We ran DFT (PBEsol) on Nb2Ta2CN2 (space group Imm2) and found that its resistivity at 300 K is 34.6 μΩ cm.
We ran DFT (PBEsol) on B6As3PSb2 (space group P1) and found that its hole mass (harmonic mean over directions) is 0.244 m_e, its shear modulus (Hill average) is 115.5 GPa, its Young's modulus (Hill average) is 267.7 GPa, its highest zone-centre vibration of the computed cell is 728.9 cm⁻¹, its energy of mixing from B3As2Sb and B3P2Sb in the Imm2 structure is 2.602 meV/atom and its Poisson's ratio (Hill average) is 0.159.
When K2BeO2 (space group I4/mmm, No. 139) is calculated with SCAN+rVV10, the energy of formation is -2.01 eV per atom.
We ran r2SCAN meta-GGA on Hf2TiZr6Ag3 (space group Cmmm, No. 65) (+1.5% biaxial strain in the (001) plane) (remark: without LO-TO splitting) and found that its top optical phonon is 207 cm⁻¹.
When HgZn3Se2Te2 (space group P3m1, No. 156) (+1.5% uniaxial strain along [11-20]) is calculated with Stillinger-Weber (force field) (remark: without LO-TO splitting), the top optical phonon is 315 cm⁻¹.
We ran HSE12 on W2GaC (space group P6_3/mmc, No. 194) (at 6 GPa) and found that its lowest optical phonon at the zone centre (negative if imaginary) is 62.98 cm⁻¹.
When Ti5S4 (space group I4/m, No. 87) is calculated with DFT (PBEsol) (remark: without LO-TO splitting), the top optical phonon is 387 cm⁻¹.
We ran r2SCAN meta-GGA on NaLiSc2Se4 (space group I-4, No. 82) and found that its volume is 28.6 Å³ per atom.
When Zn2SnTe2Se2 (space group P2, No. 3) (at 4 GPa) is calculated with HSE06 hybrid DFT (remark: doubtful: the k-points may have missed a band edge, or a crossing of bands), the calculated band gap is 0.54 eV.
When Cr2AlB (space group P6_3/mmc, No. 194) is calculated with HLE17, the density of states within about 0.2 eV of the Fermi level is 0.871 states/eV per atom.
We ran SevenNet-0 (machine-learned potential) on Na5Sn2 (space group R-3m, No. 166) and found that its energy of formation is -0.20 eV per atom.
We ran r2SCAN meta-GGA on SrCuGe3 (space group I4mm, No. 107) and found that its resistivity at 300 K is 16.2 μΩ cm.
When Na2PdO3 (space group C2/m, No. 12) is calculated with DFT (PBEsol), the volume is 11.0 Å³ per atom.
When CsYS2 (space group R-3m, No. 166) is calculated with r2SCAN50, the calculated band gap is 5.54 eV.
We ran HSE06 hybrid DFT on BaAu2Ga2 (space group I4/mmm, No. 139) (+1.5% uniaxial strain along [001]) and found that its calculated band gap is 0.00 eV.
We ran r2SCAN meta-GGA on 2H-silver aluminum oxide (remark: without LO-TO splitting) and found that its top optical phonon is 807 cm⁻¹. In experiments on AgAlO2 (3-layer polytype, R-3m), the highest zone-centre phonon is 711 cm⁻¹ (powder, Raman).
We ran HSE06 hybrid DFT on YTa2Ni2 (space group I4/mmm, No. 139) and found that its volume is 18.0 Å³ per atom.
When BiRhF6 (space group R-3) is calculated with DFT (PBEsol), the calculated smallest direct gap is 1.637 eV.
We ran r2SCAN meta-GGA on Cs3Rb5S4 (space group Pm, No. 6) and found that its static permittivity is 9.0.
We ran HSE06+BSE on NaBa4B3N6 (space group Im-3m) and found that its binding energy of the lowest direct exciton is 0.542 eV and its refractive index at 589 nm with excitons is 2.176.
We ran MACE-MPA-0 (machine-learned potential) on Ir2CuZn (space group P4mm, No. 99) and found that its shear modulus (Hill average) is 96.09 GPa, its Young's modulus (Hill average) is 250.4 GPa, its elastic constant C11 is 421.2 GPa, its elastic constant C12 is 119.7 GPa, its elastic constant C13 is 169.2 GPa and its elastic constant C33 is 221.2 GPa.
When Li2Ta3Nb3O16 (space group C2, No. 5) is calculated with DFT-LDA, the mean electron mass is 1.50 electron masses.
We ran PET-OMAD-S+D3(BJ) (machine-learned potential) on BiSb3Se6 (space group Pm) and found that its bulk modulus is 49 GPa.
When CoAlGe (space group P4/nmm, No. 129) (+2% biaxial strain in the (110) plane, other dimensions held) is calculated with HSE06 hybrid DFT, the lowest optical phonon at the zone centre (negative if imaginary) is 137.2 cm⁻¹.